{"compound": "Hg7S2Se2Te3", "space_group": "R3m", "method": "r²SCAN-L", "remark": "doubtful: it includes the strain energy of another functional's geometry", "ΔHf [eV atom⁻¹]": -0.12}
{"compound": "TlSe-type In0.5Ga0.5Se", "space_group": "I4/mcm", "system": "uniaxial [110] strain of +2.4%", "method": "HISS", "theoretical min. direct gap [eV]": 0.481, "E_strained − E_unstrained [meV atom⁻¹]": 1.546, "uniaxial stress σ (positive in tension) [GPa]": 0.788}
{"compound": "C12O12Ru4S4", "space_group": "I-43m", "system": "at p = 4.5 GPa", "method": "rVV10", "lowest zone-centre optic mode frequency (negative when imaginary) [1/cm]": 83.05}
{"compound": "full-Heusler MnCo2Al", "method": "optB88-vdW", "elastic-constant Debye temperature TD [K]": 549.2}
{"compound": "manganese aluminum boride MAB phase", "system": "uniaxial strain ∥ [001]: +2%, transverse dimensions constant", "method": "DFT-HSE06", "near-Fermi-level density of states (DOS, window half-width ≈ 0.2 eV) [states/eV per atom]": 0.105, "DOS spin polarization near EF [%]": 98.20, "maximum local spin moment [μB]": 0.634, "E_strained − E_unstrained [meV atom⁻¹]": 6.282, "uniaxial stress σ (positive in tension) [GPa]": 11.15, "measured": "unstrained Mn2AlB2 (Cmmm): ordered moment = 0.71 μB (for Mn, 1.6 K, neutron powder diffraction)"}
{"compound": "As3N5", "space_group": "C2/c", "system": "at p = 10 GPa", "method": "PET-OMAD-S+D3(BJ) (machine-learned potential)", "volume [Å³ per atom]": 12.1}
{"compound": "cupric oxide", "space_group": "Cmce", "method": "DFT (LDA)", "near-Fermi-level density of states (DOS, window half-width ≈ 0.2 eV) [states/eV per atom]": 0.731}
{"compound": "Co2NiCu2", "space_group": "C2/m", "method": "DFT-r2SCAN", "net magnetization [μ_B/atom]": 0.86}
{"compound": "AcCuF6", "space_group": "R-3m", "method": "DFT-r2SCAN", "remark": "not the ground state", "volume [Å³ per atom]": 12.7}
{"compound": "C5BCl2MnO5", "space_group": "Fdd2", "system": "at 3 GPa", "method": "rVV10", "theoretical band-gap energy [eV]": 3.42}
{"compound": "RuCu3Co5", "space_group": "I-4m2", "method": "DFT-r2SCAN", "near-Fermi-level density of states (DOS, window half-width ≈ 0.2 eV) [states/eV per atom]": 0.676, "DOS spin polarization near EF [%]": -56.28, "maximum local spin moment [μB]": 2.000}
{"compound": "SnGe11Si2", "space_group": "R3m", "system": "at p = 2 GPa", "method": "DFT-PBEsol", "volume [Å³ per atom]": 22.5}